First-principles data

Crystal	Symmetry	System	Theory	Magnetic moment [μB/atom]	observed
Zn2VSe2S2	P-4	2 + 2 superlattice	r²SCAN	0.14	-
tetragonal TiAu2	I4/mmm	-	WC	0.10	-
CoAgPtNiAl4	Pmmm	1 + 1 superlattice	r²SCAN	0.15	-
Mn2Rh2Co2AlGa	P-4m2	1 + 1 superlattice	HSE	1.27	-
trigonal Sr2MnZnO2Se2	P3m1	-	N12-SX	0.62	-
tetragonal Mn2FeGa	P4/mmm	-	HSE	2.39	Mn2FeGa (tetragonal Heusler (D0_22-type), I4/mmm): saturation moment per atom 0.1775 μB (5 K, magnetometry)
GdH3	P63/mmc	-	GGA-PBEsol	1.75	-
Nd2MnReGe2	P-4m2	1 + 1 superlattice	GGA-PBEsol	1.67	-
orthorhombic CaMnO2	Pmmn	periodic 2/2 multilayer	GGA-PBEsol	1.25	-
NdPt2SiGe	I4mm	1 + 1 superlattice	r²SCAN	0.71	-
monoclinic TiCoNiAl2	Pm	periodic 1/1 multilayer	r²SCAN	0.23	-
L10 NiFe	P4/mmm	-	HSE	1.89	Fe0.5Ni0.5 (alloy, Fm-3m): saturation moment per atom 1.69 μB (experimental value quoted from Swartzendruber et al.)